When bulk TaTe4 (P4/mcc) is measured, the band gap is 0 eV (metallic, no gap). The (110) surface of TaTe4 in P4/mcc (9.4 Å film) was studied in HSE06 hybrid DFT (remark: doubtful: the step to a band edge, which was taken from another method's bands, may not hold here), where its computed band gap equals 0.00 eV.
The (010) surface of Mg3Cd2O5 in Immm (6.7 Å film) was studied in DFT (PBEsol), where its computed band gap equals 1.67 eV.